DFT results

defect chalcopyrite HgIn2Te4 [I-4] by LDA => formation energy from the elements -0.2 eV/atom
monoclinic gallium(III) sulfide [Cc] by r2SCAN0 => top Γ-point phonon frequency ν_max with the long-range dipole-dipole (LO-TO) correction 450 cm⁻¹ [lab value: Ga2S3 (γ, F-43m): zone-centre LO phonon = 10.8 THz, or 360 cm⁻¹ (298 K, infrared reflectivity)]
RbSb [P212121] by vdW-DF2 => mean atomic volume 46 Å^3/atom [lab value: volume = 42.17 Å³/atom (diffraction)]
rutile-type cobalt(II) fluoride by vdW-DF2 => c33 177 GPa, c44 32.3 GPa, c66 76.1 GPa
tetragonal lanthanum copper oxyselenide [P4/nmm] by r2SCAN => cell parameter a 4.056 Å, unit-cell parameter c 8.811 Å [lab value: a = 4.067, c = 8.797 Å (powder, X-ray diffraction)]
berthierite (FeS4Sb2) by r2SCAN0 => spin moment of iron 3.61 μB
monoclinic B2Bi4O9 [P21/c] by r2SCANh => electronic dielectric constant 4.75
orthorhombic iridium(III) sulfide [Pbcn] by r2SCAN+rVV10 => formation energy from the elements -0.5 eV/atom [lab value: formation enthalpy = -58.4 kcal/mol, or -0.506 eV/atom (298 K)]
alpha-titanium [P63/mmc] by rev-vdW-DF2 => bulk modulus K 117 GPa [lab value: bulk modulus = 105.1 GPa (isothermal)]
ilmenite NiTiO3 [R-3] by PBE+U (remark: without LO-TO splitting) => highest phonon wavenumber at q = 0 (without LO–TO splitting) 686 cm⁻¹ [lab value: highest zone-centre phonon = 705 cm⁻¹ (powder, Raman spectroscopy)]
cubic europium(II) fluoride [Fm-3m] by optB86b-vdW => bulk modulus K 73 GPa [lab value: bulk modulus = 64.4 GPa (fluorite, single crystal, 300 K, adiabatic, from single-crystal constants, ultrasonic pulse)]
trigonal As2Mn2Zn [P-3m1] by vdW-DF-cx => formation energy from the elements 0.1 eV/atom
SiS2-type beryllium chloride by MACE-MPA-0 (a learned potential that was trained on PBE), at its own relaxed structure and not DFT's => mean atomic volume 29 Å^3/atom [lab value: volume = 22.58 Å³/atom (diffraction)]
tetragonal Hf3Si2 [P4/mbm] by PBE+D3 => cell parameter a 6.976 Å, unit-cell parameter c 3.613 Å [lab value: a = 6.982 Å (powder, Debye-Scherrer X-ray diffraction)]
W5Si3-type Cr5Si3 by r2SCAN+D3 => spin moment of chromium 2.11 μB, spin moment of silicon 0.00 μB
marcasite-type OsP2 [Pnnm], on the r2SCAN structure by B3LYP => computed min. direct gap 2.20 eV
zinc blende magnesium sulfide by BLYP => computed min. direct gap 3.36 eV
monoclinic Ag2GeIn2Se6 [Cc] by r2SCANh => cell parameter a 12.865 Å, lattice parameter b 7.592 Å, unit-cell parameter c 12.805 Å, interaxial angle β 109.37 degrees [lab value: a = 12.692, b = 7.492, c = 12.644 Å (on the paper's own axes)]
benitoite-type BaO9Si3Ti by SCAN => formation energy from the elements -3.2 eV/atom
A15 Zr3Au [Pm-3n] by HSE06 => formation energy from the elements -0.4 eV/atom
orthorhombic perovskite calcium zirconate by MS2 => bulk modulus K 161 GPa [lab value: bulk modulus = 154 GPa]
orthorhombic Ba2InSbSe5 [Cmc21], geometry optimized at the r²SCAN+rVV10 level by DD-r2SCANH with spin-orbit coupling => computed band gap 1.7 eV [lab value: band gap = 1.92 eV (powder)]
manganocolumbite (manganese niobate) by r2SCAN+D3, with HSE06's ε∞ (remark: D3 may have made this false) => εs 23 [lab value: static permittivity = 22.4 (ceramic, microwave frequency)]
YNiGe3 [Cmmm] by PBE => mean atomic volume 18 Å^3/atom